Calculations on a sheet of Y2Se3 (diyttrium triselenide) [R-3m, #166] (2 layers) with HSE03 yield a calculated Eg^dir of 2.971 eV.
With DFT-PBEsol, we obtain for ordered Sn1.5Si7.5Ge8Sb [Cm, #8] (close pair) (remark: doubtful: it includes the strain energy of another functional's geometry) a defect–defect interaction energy (negative if attractive) of 0.028 eV.
Calculations on a sheet of ordered Hf0.5Zr0.5Se2 [C2/m, #12] (1 layer) with DFT (LDA) yield a valence band maximum below the vacuum level of 5.69 eV.
With LAK, we obtain for Va_Cd⁰ (4-fold site) in Cd2AsI [R3m, #160] (28-atom cell) (remark: doubtful: the moment doesn't fit the electron count, so bands are partly filled on this k-mesh) a calculated largest energy gap near the Fermi level of 0.465 eV and a calculated energy of the lowest unoccupied state relative to the highest occupied state of 0.000 eV.
With DFT-r2SCAN, we obtain for a neutral Se-on-Sn antisite (site 3 of 4) in Sn4S7Se [P1] (24-atom cell) a calculated largest energy gap near the Fermi level of 1.267 eV and a calculated energy of the lowest unoccupied state relative to the highest occupied state of 1.267 eV.
Calculations on Al3Nb3N8 [Pm, #6] with DFT-PBE yield an average distance from Al to its 4 nearest neighbors of 1.908 angstrom.
Calculations on the hcp nickel (0001) surface (6.0 Å film) with DFT-PBE yield a calculated band gap of 0.00 eV. In the lab, bulk Ni (Fm-3m) shows a band gap of 0 eV (a metal, no gap).
With r2SCAN+rVV10, we obtain for Ga_Ti (site 3 of 3) in Ba2SrTi3O9 [P4mm, #99] (1 in 6) (remark: doubtful: the moment doesn't fit the electron count, so bands are partly filled on this k-mesh) a net spin magnetic moment per cell of 0.878 Bohr magnetons and a largest local magnetic moment (spin contribution) of 0.092 Bohr magnetons.
With PET-MAD-S 1.6 (machine-learned potential), we obtain for the β-trisilicon tetranitride (0001) surface (4.4 Å film) a surface energy per unit area of 3.12 J/m2. Experiment gives Si3N4 (phase not stated) a mean surface energy of 1.8 J/m² (clean powder).
With DFT-PBEsol, we obtain for the Cu2SnBi (11-20) surface [P-6m2, #187] (6.4 Å film) (remark: doubtful) a N(E) within ~0.2 eV of EF of 0.456 states/eV per atom.
Calculations on the NiTeSe (11-20) surface [P3m1, #156] (7.5 Å film) with DFT-PBEsol yield a surface energy per unit area of 0.79 J/m2.
Calculations on the Rh2O3(II)-type aluminum(III) oxide (100) surface (10.6 Å film) with DFT-HSE06 yield a calculated band gap of 5.59 eV. Experiment gives bulk Al2O3 (α, R-3c) a band gap of 8.8 eV (300 K).
With DFT-PBEsol, we obtain for a sheet of SnPtS2Se2 an electron effective mass m* of 0.50 m₀.
With DFT (LDA), we obtain for the fluorite-type nickel disilicide (110) surface (3.8 Å film) a N(E) within ~0.2 eV of EF of 0.343 states/eV per atom.
With DFT-r2SCAN, we obtain for the NaCrSe2 (11-20) surface [R-3m, #166] (7.6 Å film) a valence band maximum below the vacuum level of 4.58 eV.
With MACE-MPA-0 (machine-learned potential), we obtain for HfZrTi4N6 [C2/m] a min. optical phonon freq. at Γ (imag. as negative) of 123.8 cm^-1.
Calculations on a neutral H interstitial in Na2MgZnAs2 [P-4m2] (under -2% of biaxial strain in the (001) plane, 24-atom cell, from the pure elements) with DFT-PBEsol yield a defect formation enthalpy ΔHf of 1.26 eV.
Calculations on Si substituting for P in Li3PS4 [Fmm2] (under -0.75% of biaxial strain in the (110) plane (on the ordered crystal's own axes), 1 in 4) with PBE+D3(BJ) (remark: doubtful: the moment doesn't fit the electron count, so bands are partly filled on this k-mesh) yield a net spin magnetic moment per cell of 0.629 Bohr magnetons and a largest local magnetic moment (spin contribution) of 0.063 Bohr magnetons.
Calculations on a neutral H interstitial in In4GaP2As3 [Cm] (30-atom cell, from the pure elements) with WC (remark: doubtful: it includes the strain energy of another functional's geometry) yield a defect formation enthalpy ΔHf of 0.98 eV.
Calculations on Au_Cu in HgBa2CuO4 [P4/mmm, #123] (1 in 4) with DFT-r2SCAN yield a N(E) within ~0.4 eV of EF of 0.102 states/eV per atom.
Calculations on Sn_Al (9-fold site) in Ti6Ir7Al16 [Fm-3m, #225] (1 in 16) with DFT-r2SCAN yield a N(E) within ~0.4 eV of EF of 0.377 states/eV per atom.
Calculations on CaGa [Cmcm] with DFT-PBE yield a N(E) within ~0.2 eV of EF of 0.464 states/eV per atom.
With HSE06@PBE, we obtain for a neutral Pt vacancy in a sheet of PtS2 (under +2% of biaxial strain in its plane, 36-atom cell) a calculated largest energy gap near the Fermi level of 1.454 eV and a calculated energy of the lowest unoccupied state relative to the highest occupied state of 1.454 eV.
With vdW-DF2, we obtain for the (100) surface of LaCo2B2 [I4/mmm] (3.6 Å film) a N(E) within ~0.2 eV of EF of 0.501 states/eV per atom.